First-principles data

crystal & symmetry & case & theory & remark & result & experiment \\
\hline
(111) CaF2 surface & Fm-3m, cubic & 18.8 Å film & r2SCAN & - & specific surface energy 0.49 J/m^2 & surface energy 0.45 J/m² ((111) face, 298 K) \\
(110) chalcopyrite MgSiN2 surface & - & 8.1 Å film & HSE06@PBE & - & E_vac − E_VBM 6.22 eV & - \\
(010) Ga3As2Sb surface & Imm2, orthorhombic & 12.5 Å film & HSE06+D3(BJ) & - & calculated lowest direct bandgap 1.235 eV & - \\
(10-10) hexagonal FeGe surface & P6/mmm, hexagonal & 11.5 Å film & PET-OMat-S (machine-learned potential) & - & specific surface energy 1.25 J/m^2 & - \\
beta-AuSe & C2/m, monoclinic & - & PET-OMAD-S (machine-learned potential) & - & volume per atom 22.3 Å^3/atom & volume 23.02 Å³/atom (diffraction) \\
rock-salt CaSe & - & tellurium substitutional on selenium, 1 in 16 & r2SCAN & - & cell parameter a 5.974 Å; doped-site bond distance d_avg, averaged over the 6 nearest neighbours 3.072 Å; change in cell volume per atom 1.551 % & - \\
NbTaAl2O8 & Cm, monoclinic & neutral vacant aluminum site (site 1 of 2), 36-atom cell & PBEsol & doubtful & net μ_spin per cell 3 Bohr magnetons & - \\
MoW5 & Cmmm, orthorhombic & - & LDA & - & N(E) within ~0.2 eV of E_F 0.518 states/eV per atom & - \\
Al2GaP2As & Imm2 & (010) surface, 11.7 Å film & HSE06@PBE & - & E_vac − E_VBM 5.73 eV & - \\
Zn2MgO3 & Cmc21, orthorhombic & - & PBEsol+U & - & electron band mass 0.25 m₀ & - \\
MoP & P-6m2 & (11-20) surface, 9.7 Å film & PBE & - & average nearest-neighbor distance ⟨d_NN⟩ 2.428 Å; separation of the film's two opposite outermost atomic planes 8.405 Å; minimum interatomic distance 2.379 Å & - \\
L10 PtCo & - & - & PBE & - & magnetization M 1.13 μB per atom & net moment 1.2 μB/atom \\
Ni2HfSi2 & I4/mmm, tetragonal & - & revPBE & - & volume per atom 13.9 Å^3/atom & - \\
HfSrO3 & Imma, orthorhombic & bismuth substitutional on strontium, 1 in 6 & PBE & - & cell parameter a 5.843 Å; unit-cell edge length b 8.184 Å; c-axis length 5.869 Å; change in cell volume per atom 0.948 % & - \\
(110) CuAu-type InMg surface & - & 13.7 Å film & PET-MAD-S 1.6 (machine-learned potential) & - & specific surface energy 0.62 J/m^2 & - \\
(10-10) wurtzite CdTe surface & - & 16.2 Å film & PBEsol & doubtful: it includes the strain energy of another functional's geometry & specific surface energy 0.31 J/m^2 & - \\